Computed values

Formula; Space group; Case; experimental value; Theory; Remark; Result
Ge3SiO8; R-3, No. 148; -2% biaxial strain in the (10-10) plane; -; r²SCAN; -; "total energy per atom referenced to zero strain 14.18 meV per atom; mean biaxial stress (tension positive) -13.59 GPa"
SrVP2; I4/mmm; -; -; PET-OMat-S (machine-learned potential); -; wavenumber of the lowest-lying optical phonon at the Brillouin zone centre (negative if imaginary) -364.2 1/cm
Ti2SrBaO6; Fm-3m, No. 225; -; -; PBEsol+U; -; mean atomic volume 12.5 Å³ per atom
GaCdS2Cl; P2/m, No. 10; -; -; LDA; -; calculated bandgap energy 0.67 eV
Al2AsBi; R3m, No. 160; on the lattice of Al2SbBi; -; PBEsol; -; "mean distance to the closest neighbouring atom 2.628 Å; mean distance d_avg of the 4 nearest atoms from the As site 2.633 Å"
Au; -; -; bulk modulus = 167 GPa; LDA; -; bulk elastic modulus 196 GPa
HgTe; F-43m, No. 216; -; HgTe (zinc blende, F-43m): highest zone-centre phonon = 116 cm⁻¹ (film, 1.5 K, resonant Raman scattering); PET-OMAD-S (machine-learned potential); without LO-TO splitting; highest phonon wavenumber at q = 0 (without LO–TO splitting) 109 1/cm
TiScO3; R-3c, No. 167; -; -; r²SCAN; -; mean atomic volume 10.8 Å³ per atom
Al6Mn6Y; Immm, No. 71; -; -; PBE; -; net spin moment 0.00 Bohr magnetons per atom
NbTaLi2O6; R3, No. 146; +1.5% biaxial strain in the (0001) plane; -; HSE06@PBE; -; calculated Eg (direct) 6.017 eV
MoWS6; P4/mmm, No. 123; -; -; PET-OMAD-S (machine-learned potential); -; "VRH shear modulus G 33.96 GPa; VRH Young's modulus 91.18 GPa; elastic stiffness constant C11 216.1 GPa; elastic stiffness constant C12 37.00 GPa; elastic stiffness constant C13 37.49 GPa; elastic stiffness constant C33 211.0 GPa"
MgZn4O5; R3m; +4.5% biaxial strain in the (0001) plane; -; LDA; -; average electron effective mass 0.13 m_0
rocksalt PbTe; -; +1.5% uniaxial strain along [001]; unstrained PbTe (Fm-3m): volume = 33.73 Å³/atom (diffraction); PBE; -; mean atomic volume 35.8 Å³ per atom
Au4BaAs2; R-3m, No. 166; -; -; MACE-MPA-0 (machine-learned potential); -; E_form -0.30 eV per atom
KLi2AuO2; I4mm; -; -; HSE03; -; calculated bandgap energy 3.96 eV
Ba2TaSnO6; P4/mmm; +2.4% biaxial strain in the (001) plane; -; WC; -; electronic DOS in a window of about ±0.2 eV centered on the Fermi energy 0.097 states/eV per atom
SiPd; P6_3/mmc, No. 194; -; SiPd (Pnma): volume = 14.51 Å³/atom (diffraction); optB86b-vdW; -; mean atomic volume 15.7 Å³ per atom
CSi7; Amm2; -; -; PBEsol; -; mean atomic volume 17.3 Å³ per atom
Ru2CaSrO6; Imm2, No. 44; +1.5% uniaxial strain along [100]; -; SevenNet-l3i5 (machine-learned potential); -; "total energy per atom referenced to zero strain 1.272 meV per atom; uniaxial stress σ (positive in tension) 2.215 GPa"
CuAu-type GaInP2; -; -; -; PET-OMat-S (machine-learned potential); -; bulk elastic modulus 67 GPa
Al2Mo3Ti3C4; P3m1, No. 156; -2% biaxial strain in the (10-10) plane; -; PBE; -; calculated bandgap energy 0.00 eV
alpha-Ga2O3; -; -; -; PBE; doubtful: it includes the strain energy of another functional's geometry; energy difference ΔE with respect to the C2/m phase -23.44 meV per atom
SiO2; Pna21; -; SiO2 (phase not stated): band gap = 9.0 eV (indirect); PBEsol; -; calculated bandgap energy 5.65 eV
FeK2Te2O6; C2/m, No. 12; -; -; PBE+U; -; highest spin magnetic moment among all atomic sites 3.750 μ_B